{"compound": "TaNbAsP", "space_group": "Imm2", "system": "3 + 3 superlattice", "method": "SevenNet-0 (machine-learned potential)", "mean atomic volume [Å³ per atom]": 17.0}
{"compound": "Cd3STeSe", "space_group": "Pmm2, No. 25", "system": "(2,2) superlattice", "method": "PET-OMAD-S+D3(BJ) (machine-learned potential)", "mean atomic volume [Å³ per atom]": 27.8}
{"compound": "Mo2NiAg", "space_group": "Pmm2, No. 25", "method": "EAM (force field)", "mean atomic volume [Å³ per atom]": 16.0}
{"compound": "In4Al2PNSb4", "space_group": "P-4m2, No. 115", "system": "(2,2) superlattice", "method": "DFT (LDA)", "mean atomic volume [Å³ per atom]": 27.0}
{"compound": "Pb3CdTe2Se2", "space_group": "P21/m, No. 11", "system": "(2,2) superlattice", "method": "DFT (LDA)", "mean atomic volume [Å³ per atom]": 28.2}
{"compound": "In2AlGaO6", "space_group": "R3, No. 146", "method": "MACE-MPA-0 (machine-learned potential)", "mean atomic volume [Å³ per atom]": 11.0}
{"compound": "GaAl2PAs2", "space_group": "Imm2, No. 44", "method": "PET-OMAD-S (machine-learned potential)", "mean atomic volume [Å³ per atom]": 22.0}
{"compound": "ordered Sn0.75Si0.125Ge0.125", "space_group": "P-4m2, No. 115", "system": "(3,3) superlattice", "method": "DFT-PBEsol", "mean atomic volume [Å³ per atom]": 31.2}
{"compound": "InAlN2", "space_group": "P3m1", "method": "vdW-DF-cx", "mean atomic volume [Å³ per atom]": 13.0}
{"compound": "HfZrS2TeSe", "space_group": "P3m1", "system": "2 + 2 superlattice", "method": "PBE+D3(BJ)", "mean atomic volume [Å³ per atom]": 23.9}
{"compound": "VWGe2Si2", "space_group": "Cmmm, No. 65", "method": "PET-OMat-S (machine-learned potential)", "mean atomic volume [Å³ per atom]": 14.2}
{"compound": "Mo (molybdenum)", "space_group": "Im-3m, No. 229", "method": "DFT-PBE", "mean atomic volume [Å³ per atom]": 15.8, "measured": "volume 15.58 Å³/atom (diffraction)"}
{"compound": "ordered Ti0.5Zr0.5N", "space_group": "P-6m2, No. 187", "method": "DFT-PBE", "mean atomic volume [Å³ per atom]": 11.0}
{"compound": "Al2Ga2P3N", "space_group": "Cm", "system": "2 + 2 superlattice", "method": "DFT (LDA)", "mean atomic volume [Å³ per atom]": 17.8}
{"compound": "α-tungsten trioxide", "space_group": "P4/nmm, No. 129", "method": "DFT-PBE", "mean atomic volume [Å³ per atom]": 14.3, "measured": "volume 13.83 Å³/atom (diffraction)"}
{"compound": "Co2PdPtNi4", "space_group": "P2/m", "system": "1 + 1 superlattice", "method": "DFT-PBEsol", "mean atomic volume [Å³ per atom]": 11.7}
{"compound": "BiRuO3", "space_group": "R3c, No. 161", "method": "DFT-PBE", "mean atomic volume [Å³ per atom]": 12.3}
{"compound": "Li2CuHgSb2", "space_group": "P3m1", "system": "1 + 1 superlattice", "method": "DFT-PBEsol", "mean atomic volume [Å³ per atom]": 20.3}
{"compound": "Zr2Sn2S4SeTe3", "space_group": "Cm", "system": "1 + 1 superlattice", "method": "DFT-PBEsol", "mean atomic volume [Å³ per atom]": 27.4}
{"compound": "InZnSiN3", "space_group": "Cc, No. 9", "method": "PET-OMat-S+D3(BJ) (machine-learned potential)", "mean atomic volume [Å³ per atom]": 11.9}
{"compound": "MgNb3", "space_group": "Pm-3n, No. 223", "method": "PET-MAD-S 1.6 (machine-learned potential)", "mean atomic volume [Å³ per atom]": 18.6}
{"compound": "MnCoPt3Ni3", "space_group": "Pmm2", "system": "1 + 1 superlattice", "method": "DFT-PBEsol", "mean atomic volume [Å³ per atom]": 12.6}
{"compound": "hcp titanium", "method": "DFT-PBEsol", "mean atomic volume [Å³ per atom]": 16.6, "measured": "volume 17.66 Å³/atom (diffraction)"}
{"compound": "Cd2SeTe", "space_group": "P3m1", "method": "Stillinger-Weber (force field)", "mean atomic volume [Å³ per atom]": 30.7}